Calculated properties

Crystal & Space group & Case & Functional & Result & lab value \\
\hline
TaWMoC3 & R3 & - & r2SCAN meta-GGA & lattice constant a 5.113 Å; lattice constant c 8.531 Å; density 12.82 g/cm³; mean distance to the nearest neighbour 2.206 Å & - \\
WAlS$_{4}$ & Cmmm & - & r2SCAN meta-GGA & lattice constant a 7.914 Å; lattice constant b 8.427 Å; lattice constant c 3.426 Å; density 4.928 g/cm³; mean distance to the nearest neighbour 2.352 Å; mean distance from S to its 3 nearest neighbours 2.393 Å & - \\
beta-strontium cyanamide & - & - & r2SCAN meta-GGA & lattice constant a 3.975 Å; lattice constant c 15.13 Å; density 3.072 g/cm³; mean distance to the nearest neighbour 1.582 Å; mean distance from Sr to its 6 nearest neighbours 2.632 Å & a = 3.973, c = 15.028 Å (293 K, diffraction) \\
Sr$_{6}$ZrO$_{8}$ & Fm$\bar{3}$m & [111] axis strained uniaxially by +1.5% & r2SCAN meta-GGA & lattice constant a 10.17 Å; density 4.702 g/cm³; mean distance to the nearest neighbour 2.356 Å; shortest distance from Sr to its first shell of neighbours 2.538 Å; longest distance from Sr to its first shell of neighbours 2.584 Å; mean transverse strain -0.355 % & - \\
YZrCd$_{2}$ & P4/mmm & - & r2SCAN meta-GGA & lattice constant a 3.599 Å; lattice constant c 7.302 Å; density 7.109 g/cm³; mean distance to the nearest neighbour 3.096 Å; mean distance from Cd to its 9 nearest neighbours 3.162 Å & - \\
trigonal selenium & - & pressure: 4 GPa & r²SCAN+D3(BJ) & lattice constant a 3.952 Å; lattice constant c 5.095 Å; density 5.707 g/cm³; change in volume -14.94 % & Se (P3121) at ambient pressure: a = 4.3, c = 4.89 Å (diffraction); Se (hexagonal, P3121) at ambient pressure: density 4.8 g/cm³ (300 K) \\
ordered Sc$_{0.75}$Al$_{0.25}$N & Cmmm & biaxially strained by -1% in the (001) plane & r2SCAN meta-GGA & lattice constant a 6.154 Å; lattice constant b 8.762 Å; lattice constant c 3.132 Å; density 4.285 g/cm³; mean distance to the nearest neighbour 2.166 Å; shortest distance from Sc to its first shell of neighbours 2.192 Å & - \\
chalcopyrite zinc silicon arsenide & I$\bar{4}$2d & pressure: 1.5 GPa & DFT (PBEsol) & lattice constant a 5.559 Å; lattice constant c 10.86 Å; density 4.815 g/cm³; mean distance to the nearest neighbour 2.373 Å; shortest distance from As to its first shell of neighbours 2.357 Å; longest distance from As to its first shell of neighbours 2.421 Å & ZnSiAs2 (chalcopyrite, I-42d) at ambient pressure: a = 5.606, c = 10.886 Å (298 K), density 4.7 g/cm³ \\
PdFeOTe & P4/nmm & - & DFT (PBEsol) & lattice constant a 3.867 Å; lattice constant c 8.293 Å; density 8.191 g/cm³; mean distance to the nearest neighbour 2.331 Å; shortest distance from Fe to its first shell of neighbours 1.935 Å; longest distance from Fe to its first shell of neighbours 1.935 Å & - \\
ordered Ta$_{0.5}$Nb$_{0.5}$As$_{0.5}$Sb$_{0.5}$ & Imm2 & - & r2SCAN meta-GGA & lattice constant a 3.585 Å; lattice constant b 3.562 Å; lattice constant c 12.14 Å; density 10.08 g/cm³; mean distance to the nearest neighbour 2.667 Å; mean distance from Sb to its 6 nearest neighbours 2.780 Å & - \\
ordered Ga$_{0.75}$Al$_{0.25}$N & P3m1 & biaxially strained by +1.2% in the (0001) plane & r2SCAN meta-GGA & lattice constant a 3.205 Å; lattice constant c 10.23 Å; density 5.329 g/cm³; mean distance to the nearest neighbour 1.937 Å; shortest distance from Al to its first shell of neighbours 1.893 Å; longest distance from Al to its first shell of neighbours 1.932 Å & - \\
CrB-type HfNi & - & - & DFT (PBEsol) & lattice constant a 3.200 Å; lattice constant b 9.722 Å; lattice constant c 4.018 Å; density 12.60 g/cm³; mean distance to the nearest neighbour 2.606 Å & a = 3.22, b = 9.82, c = 4.12 Å (cell quoted from ICSD entry 638689, on the paper's own axes) \\